| Compound | Space group | Case | Theory | Remark | Result | expt. |
|---|---|---|---|---|---|---|
| MoPt | Pmma | on the r2SCAN structure | RPA | - | cohesive energy per atom 6.35 eV per atom | - |
| rutile-type OsO2 | - | - | r2SCAN+D3 | - | calculated VBM–CBM gap 0.0 eV | - |
| chalcopyrite CuAlS2 | I-42d, #122 | - | r2SCANh | - | a-axis lattice constant 5.304 Å; cell parameter along the c axis 10.462 Å | a = 5.323, c = 10.44 Å (chalcopyrite, 298 K) |
| perovskite EuMnO3 | - | - | revPBE+D3 | - | volume per atom 11 A^3/atom | volume 11.67 Å³/atom (diffraction) |
| Ti2CS | P63/mmc | - | GGA-PBEsol | - | a-axis lattice constant 3.166 Å; cell parameter along the c axis 11.143 Å | a = 3.21, c = 11.22 Å (MAX phase) |
| Ba4Ge3S9Cl2 | P63 | - | SCAN | - | a-axis lattice constant 9.868 Å; cell parameter along the c axis 12.131 Å | a = 9.82, c = 12.054 Å (293 K, diffraction) |
| rock-salt SrSe | Fm-3m, #225 | - | vdW-DF-cx | - | calculated smallest valence-to-conduction band separation at the same k-point 2.72 eV | smallest direct gap 4.47 eV (single crystal, optical spectra) |
| C15 HfV2 | Fd-3m, #227 | - | optB88-vdW | - | incompressibility 150 GPa | bulk modulus 117 GPa (sound velocity) |
| B2 RhGa | Pm-3m, #221 | - | PBE0 | - | volume per atom 13 A^3/atom | volume 13.55 Å³/atom (diffraction) |
| Co2VGa | Fm-3m, #225 | - | MS2 | - | net magnetization 0.5 Bohr magnetons per atom | saturation moment per atom 0.4825 μB (L2_1 cubic full Heusler, 0 K, vibrating sample magnetometry) |
| C15 ZrV2 | Fd-3m | - | r2SCAN+D3 | - | E_form 0.1 eV per atom | - |
| PtS | P4_2/mmc, #131 | - | r²SCAN | - | volume per atom 19 A^3/atom | volume 18.36 Å³/atom (diffraction) |
| rock-salt KBr | Fm-3m, #225 | geometry: r2SCAN-rVV10 | DD-RSH-CAM with spin-orbit coupling | - | calculated smallest valence-to-conduction band separation at the same k-point 7.72 eV | band gap 7.5 eV |
| Ru2Ge3 | P-4c2 | - | r2SCANh | - | a-axis lattice constant 5.713 Å; cell parameter along the c axis 9.238 Å | a = 5.67, c = 9.184 Å (diffraction) |
| α-Li3N | - | - | PBE+D3 | - | volume per atom 10 A^3/atom | volume 11.36 Å³/atom (diffraction) |
| Nb2C | Pnma, #62 | - | PET-OMATPES (a learned potential that was trained on r2SCAN), at its own relaxed structure and not DFT's | - | E_form -0.5 eV per atom | Nb2C (phase not stated): formation enthalpy -45.4 kcal/mol (298 K) |
| CoS2 | Pa-3 | - | r²SCAN | - | a-axis lattice constant 5.533 Å | a = 5.535 Å |
| V | Im-3m, #229 | - | DFT-LDA | - | effective isotropic shear modulus μ 27.7 GPa; aggregate Young's modulus 79.6 GPa; aggregate Poisson's ratio 0.437; C11 315 GPa; C12 158 GPa; C13 158 GPa | shear modulus 48 GPa (bcc), Young's modulus 128 GPa (bcc), Poisson's ratio 0.37 (polycrystal, 295 K), C11 228.7 GPa (bcc, 298 K), C12 119 GPa (cubic, single crystal, 293 K) |
| TlAsSe2 | P2_1/c, #14 | - | MS2 | - | a-axis lattice constant 6.298 Å; lattice parameter b 23.835 Å; cell parameter along the c axis 12.503 Å; β 108.50 degrees | - |
| rock-salt YN | Fm-3m, #225 | - | vdW-DF2 | - | volume per atom 15 A^3/atom | volume 14.65 Å³/atom (diffraction) |
| hcp Lu | - | - | vdW-DF2 | - | Lu spin magnetic moment m_s 0.00 μB | - |
| YbVO4 | I4_1/amd, #141 | - | MS2 | - | E_form -2.9 eV per atom | - |
| AgPd(IO3)3 | P-1 | on the r2SCAN structure | r2SCAN with independent particles and HSE06's gap, where absorption reaches 1 per μm | by direct transitions alone, 0.06 eV above the indirect gap | calculated optical bandgap 3.37 eV | - |
| wulfenite (PbMoO4) | I41/a | - | revPBE+D3 | D3 may have made this false | calculated VBM–CBM gap 2.8 eV | - |
| Bi4O3(BO3)2 | P2_1/c, #14 | - | r2SCAN+D4 | - | a-axis lattice constant 11.096 Å; lattice parameter b 6.597 Å; cell parameter along the c axis 11.045 Å; β 91.02 degrees | - |
| chalcopyrite MnGeAs2 | - | - | r2SCANh | - | calculated VBM–CBM gap 1.8 eV | - |
| Ba2HgS5 | Pnma, #62 | - | HSE06, corrected for spin-orbit coupling | - | E_form -1.3 eV per atom | - |
| seligmannite PbCuAsS3 | - | - | HSEsol | - | E_form -0.4 eV per atom | - |
| bytízite (Cu3SbSe3) | - | - | r2SCAN-L | - | a-axis lattice constant 8.033 Å; lattice parameter b 10.541 Å; cell parameter along the c axis 6.988 Å | a = 7.987, b = 10.614, c = 6.837 Å (diffraction, on the paper's own axes) |
| alpha-ZrCr2 | - | - | DFT-LDA | - | Cr spin magnetic moment m_s 0.00 μB | - |
| alpha-CsCl | Pm-3m, #221 | - | r2SCAN+D4 | - | longitudinal elastic wave velocity 2.93 km s⁻¹; transverse sound velocity v_t 1.69 km s⁻¹; Debye temp. 170 K | longitudinal speed of sound 2.809 km/s (CsCl type, 298 K, Hill average from single-crystal constants, ultrasonic pulse), transverse speed of sound 1.594 km/s (CsCl type, 286 K, Hill average from single-crystal constants, ultrasonic pulse), Debye temperature 175 K |
| BaZnF4 | Cmc2_1, #36 | - | rVV10 | - | effective isotropic shear modulus μ 24.6 GPa; aggregate Young's modulus 64.9 GPa; aggregate Poisson's ratio 0.319; C11 133 GPa; C12 45.9 GPa; C13 65.0 GPa | - |